NaYbS₂ (R3̄m, rhombohedral); r2SCAN (remark: in a magnetic state that probably isn't this functional's lowest, since another run in it finds one of lower formation energy); lattice constant a 3.966 Å; lattice constant c 19.724 Å; vs lab value: a = 3.904 Å (tabulated as the in-plane octahedron edge)
gallium phosphide (GaP); optB86b-vdW; calculated least direct gap 1.64 eV; vs lab value: smallest direct gap 2.9 eV (sphalerite)
Nb₂CAs MAX phase; B3LYP (remark: the same as without the splitting, since it is a metal in B3LYP); highest phonon at Γ with LO-TO splitting 585 cm⁻¹
Nb₄AlC₃ MAX phase; MS2; lattice constant a 3.133 Å; lattice constant c 24.208 Å; vs lab value: a = 3.12, c = 24.12 Å (MAX phase)
YNiAl (P6̄2m, hexagonal); LAK; volume 18.7 Å³ per atom
Ba2CoWO6 (Fm-3m); HSE06; lattice constant a 8.107 Å; vs lab value: a = 8.106 Å (cubic double perovskite, rock-salt ordered, 300 K, neutron powder diffraction)
Pb₃BiV₃O₁₂ (Cc, monoclinic); rev-vdW-DF2; formation energy -2.05 eV per atom
yttrium platinum antimonide (YPtSb) (F4̄3m, cubic); HSE06; calculated least direct gap 0.89 eV; vs lab value: band gap 0.16 eV (high-temperature resistivity)
Ti2InC (P63/mmc); r2SCAN0; bulk modulus 152 GPa; vs lab value: bulk modulus 148 GPa (MAX phase)
monoclinic gallium oxide; BEEF-vdW; elastic constant C33 300 GPa; elastic constant C44 39.1 GPa; elastic constant C66 88.7 GPa
Mg2Si (Fm-3m), on the r2SCAN structure; r2SCAN0; calculated least direct gap 3.45 eV; vs lab value: smallest direct gap 2.27 eV (antifluorite, E0 transition at k = 0, tentative assignment, electroreflectance)
wurtzite GaN (P63mc); PET-OMATPES (a learned potential that was trained on r2SCAN), at its own relaxed structure and not DFT's; volume 11.4 Å³ per atom; vs lab value: volume 11.52 Å³/atom (diffraction)
lithium molybdate (Li₂MoO₄) (R3̄, rhombohedral); BEEF-vdW; calculated band gap 4.35 eV
Tl-2212 (Tl-2212); PBEsol; magnetic moment 0.00 μB per atom
dithallium tritelluride (Tl₂Te₃) (Cc, monoclinic), on the r2SCAN+rVV10 structure; G₀W₀@PBE; calculated least direct gap 1.00 eV; vs lab value: Tl2Te3 (C2/c): band gap 0.7 eV
gamma′-tetrairon nitride (Pm3̄m, cubic); PBEsol (remark: in its own antiferromagnetic order); magnetic moment 0.00 μB per atom; vs lab value: saturation moment per atom 1.78 μB (0 K, absolute saturation)